Calculated properties

r2SCAN+rVV10 run on Al2SnO4(0 1 1) surface (Ama2) (remark: may be polar) finished: surface energy = 1.40 J/m²
r2SCAN+U run on BiCu6O8Br (Fm-3m) finished: density = 6.69 g/cm³, energy above competing phases = -47 meV/atom
r2SCAN run on Mn3Fe (Pmmm) finished: bulk modulus = 83 GPa
the RPA on formation and cohesion (on r2SCAN's orbitals) run on TaNiAs (Pnma) finished: cohesive energy by the RPA = 5.50 eV per atom, formation energy by the RPA = -0.45 eV per atom
the RPA on formation and cohesion (on r2SCAN's orbitals) run on MoN (molybdenum mononitride) (P63/mmc) finished: cohesive energy by the RPA = 5.96 eV per atom, formation energy by the RPA = -0.399 eV per atom; vs experiment: MoN (phase not stated): formation enthalpy -70 kJ/mol, or -0.363 eV/atom
r2SCAN run on Zn4MnSe4S (Imm2) finished: magnetic moment = 0.00 μB per atom
r2SCAN+rVV10 run on Rb2AgVSe4 (Fddd) finished: volume = 30.1 Å³ per atom; vs experiment: volume 30.71 Å³/atom (diffraction)
r2SCAN run on La3RuIn (Pm-3m) finished: shear modulus = 19 GPa, Young's modulus = 52 GPa
r2SCAN run on Mn2CoAl2B2(1 0 1) surface (Cmmm) finished: work function = 4.78 eV
HSE06 run on Hf2ZrN4 (I-42d) finished: calculated band gap = 1.77 eV
HSE06 run on BaAgTeF (P4/nmm) finished: calculated band gap = 2.44 eV
r2SCAN run on Gd2PtGe2 (C2/m) (remark: the magnetic order is undecided) finished: magnetic moment = 0.00 μB per atom
r2SCAN+U run on FeTiO3 (P-1) finished: largest atomic moment = 3.42 μB, magnetisation = 0.00 T, lead of parallel spins over the best other order = -3 meV per magnetic atom; vs experiment: FeTiO3 (ilmenite, R-3): ordered moment 4 μB (for Fe)
r2SCAN run on Sc2Sb (P4/nmm) finished: formation energy = -0.90 eV per atom
r2SCAN run on La3CoSi2 (Pnma) (remark: the magnetic order is undecided) finished: magnetic moment = 0.00 μB per atom
r2SCAN+rVV10 run on BaZnOS (barium zinc oxysulfide) (Cmcm) finished: magnetic moment = 0.00 μB per atom